Simulation summary

compound	space group	system	theory	remark	result	observed
TiGeO4	Cmmm	-	r²SCAN	-	lattice constant a 6.384 Å; lattice constant b 6.420 Å; lattice constant c 2.894 Å; density 5.166 g/cm³; mean distance to the nearest neighbour 1.906 Å; mean distance from Ti to its 6 nearest neighbours 1.950 Å	-
Ga₂Al₃P₅	Imm2, orthorhombic	-	r²SCAN	-	density 3.055 g/cm³; mean distance to the nearest neighbour 2.364 Å; lattice constant a 3.866 Å; lattice constant b 19.32 Å; lattice constant c 5.461 Å; mean distance from the P site to its 4 nearest neighbours 2.366 Å	-
CuF₃	R3̄c, rhombohedral	+2.4% biaxial strain in the (10-10) plane	PET-OMAD-S+D3(BJ) (machine-learned potential)	without LO-TO splitting	highest zone-center phonon frequency 557 cm⁻¹	-
HfO₂	C2/m, monoclinic	-	MN15-L	-	calculated band gap 5.06 eV	HfO2 (amorphous): band gap = 5.7 eV (electron energy loss spectroscopy)
W₃CrSi₂C₆	P3m1, trigonal	-	GGA-PBEsol	-	transverse speed of sound in a polycrystal 2.664 km/s; elastic Debye temperature 395.8 K	-
YGa	Cmcm, orthorhombic	-	HSE	-	lowest optical phonon at the zone centre (negative if imaginary) 98.22 cm⁻¹	-
GaAl₃P₃N	Amm2, orthorhombic	-	GGA-PBEsol	-	elastic Debye temperature 504.3 K	-
C15 TaV₂	Fd3̄m, cubic	-3% uniaxial strain along [110], other dimensions held	GGA-PBEsol	-	calculated band gap 0.00 eV	unstrained TaV2 (C-15, Fd-3m): band gap = 0 eV (a metal, no gap)
In₅AsSb₄	I4̄m2, tetragonal	-	GGA-PBEsol	-	elastic constant C44 27.90 GPa; Poisson's ratio (Hill average) 0.295; Vickers hardness (empirical estimate) 3.217 GPa; longitudinal speed of sound in a polycrystal 3.595 km/s; transverse speed of sound in a polycrystal 1.939 km/s; elastic Debye temperature 200.3 K	-
Sc2AuIn	P4/mmm	at 1 GPa	r²SCAN	-	change in volume -1.108 %	-
VFeSb	P6₃/mmc, hexagonal	+3% uniaxial strain along [1-100]	MS-PBEl	-	density of states within about 0.2 eV of the Fermi level 0.667 states/eV per atom	-
Ni3Sn4	C2/m	at 5 GPa	r²SCAN	-	volume 17.0 Å³ per atom	Ni3Sn4 (C2/m) at ambient pressure: volume = 17.86 Å³/atom (diffraction)